As measured, MoSi2 (I4/mmm) has a volume of 13.42 Å³/atom (diffraction).
Q: What does r²SCAN give for C11b MoSi$_{2}$?
A: The volume is 13.4 Å³/atom.

In the lab, AlNb2C (P63/mmc) shows a density of 6.44 g/cm³ (ceramic).
Task: estimate the r²SCAN result for AlNb$_{2}$C MAX phase [P6$_{3}$/mmc, hexagonal].
Answer: density 6.41 g/cm³, energy above competing phases 1 meV/atom, cohesive energy 6.61 eV/atom and states at Fermi level 0.39 per eV per atom

Q: What does r²SCAN+rVV10 give for hexagonal MoSe$_{2}$ (0001) with an orthorhombic PdS$_{2}$ (001) overlayer?
A: The work of separation is 0.368 J/m², the shortest distance across is 3.36 Å and the interface dipole is -0.0178 eV.

Q: What does r²SCAN+rVV10 with HSE06 band edges give for ScOBr/HfS$_{3}$ bilayer?
A: The electron barrier from the lower sheet into the upper is 1.32 eV.

Q: What does r²SCAN give for (Al,P)O$_{x}$-inserted amorphous SiO$_{2}$/HfO$_{2}$ (inserted cations: 50% Al, 50% P) (remark: a learned potential made the glass)?
A: The threshold shift is -0.025 V, the added thickness is 2.97 Å and the energy per cation from its crystalline oxide is -0.285 eV.

Task: estimate the r²SCAN+rVV10 result for monoclinic Ag$_{2}$ZnSiS$_{4}$ (010) with a hexagonal ZnS (10$\bar{1}$0) [4H polytype] overlayer.
Answer: work of separation 0.555 J/m², shortest distance across 2.34 Å and interface dipole 0.0122 eV

Task: estimate the r²SCAN+rVV10 with HSE06 band edges result for monoclinic ZrS$_{3}$ (001) deposited on tetragonal CuAlS$_{2}$ (110), lattice match 2.
Answer: valence offset (film less substrate) -0.908 eV and conduction offset (film less substrate) -2.08 eV

Q: What does r²SCAN+rVV10 give for tetragonal SnO$_{2}$ (110) with a cubic YNiSb (110) overlayer?
A: The work of separation is 1.80 J/m², the shortest distance across is 2.13 Å and the interface dipole is -2.00 eV.

Task: estimate the r²SCAN+rVV10 result for cubic MgO (100) with a rhombohedral SrSn$_{2}$As$_{2}$ (0001) overlayer.
Answer: shortest distance across 3.44 Å and interface dipole 0.229 eV

Task: estimate the r²SCAN+rVV10 result for rhombohedral B$_{6}$O (10$\bar{1}$1) with a tetragonal IrO$_{2}$ (101) overlayer.
Answer: shortest distance across 1.45 Å and interface dipole -0.479 eV

Task: estimate the r²SCAN+rVV10 result for GaTe/MoTe$_{2}$ bilayer.
Answer: binding energy 14.0 meV/Å², spacing 3.89 Å and interface dipole -0.0122 eV

Q: What does r²SCAN+rVV10 give for hexagonal MoSe$_{2}$ (0001) with a trigonal SnSe$_{2}$ (0001) overlayer?
A: The work of separation is 0.274 J/m², the shortest distance across is 3.60 Å and the interface dipole is 0.171 eV.